- IrLa2Te [R-3m, rhombohedral]: optB88-vdW (remark: without LO-TO splitting) ω_max(Γ) 150 cm^-1
- Y4InAl [P-6m2], on the lattice of Sc4InAl: DFT (PBEsol) electronic density of states near the Fermi level (within about 0.2 eV) 1.339 states/eV per atom
- Ca3ZnO4 [Cmmm]: TASK theoretical E_gap 4.82 eV
- Cu3S3SeTa [R3m, rhombohedral]: PET-MAD-S 1.6 (machine-learned potential) Hill-averaged shear modulus G_H 23.60 GPa, Young's modulus (Voigt–Reuss–Hill average) 58.82 GPa, elastic stiffness c11 66.78 GPa, elastic stiffness c12 20.25 GPa, elastic stiffness c13 27.59 GPa, elastic stiffness c33 63.78 GPa
- Bi3InS6 [R3m, rhombohedral]: PET-MAD-S 1.6+D3(BJ) (machine-learned potential) (remark: without LO-TO splitting) ω_max(Γ) 280 cm^-1
- CuO3Si [Pmma, orthorhombic], +1% biaxial strain parallel to (001): r²SCAN+D3(BJ) (remark: not the ground state) unit-cell parameter a 8.685 Å, b-axis lattice constant 2.857 Å, cell parameter along the c axis 4.560 Å, crystallographic density D_x 4.098 g cm⁻³, nearest-neighbor distance averaged over all atoms 1.685 Å, shortest O–X distance (X in the first shell) 1.615 Å [lab value: CuO3Si (orthorhombic, CuGeO3 type, Pmma): a = 8.774, b = 2.833, c = 4.636 Å (powder, standard setting, X-ray diffraction, on the paper's own axes)]
- AgAlSe4Si [I-4, tetragonal]: DFT (PBEsol) total (electronic + ionic) dielectric constant 9.2
- Cs2Pb2I2Cl3Br [Amm2], +1.8% shear strain between [100] and [001]: DFT (PBEsol) (remark: without LO-TO splitting) ω_max(Γ) 218 cm^-1
- Al2SrTe4 [I422, tetragonal], -0.75% biaxial strain parallel to (001): rVV10 total energy per atom referenced to zero strain 0.642 meV atom⁻¹, direction-averaged in-plane stress σ_ip (positive for tension) -0.403 GPa
- Al4In2P3Sb3 [P3m1, trigonal], -1% biaxial strain parallel to (11-20): BEEF-vdW total energy per atom referenced to zero strain 1.909 meV atom⁻¹, direction-averaged in-plane stress σ_ip (positive for tension) -1.130 GPa
- AgBC4N2P2 [Cmm2, orthorhombic]: r²SCAN+D3(BJ) atomic volume 22.1 Å^3/atom
- Ge2HfO8Pb [Pmmm, orthorhombic]: DFT (PBEsol) average electron effective mass 0.19 m0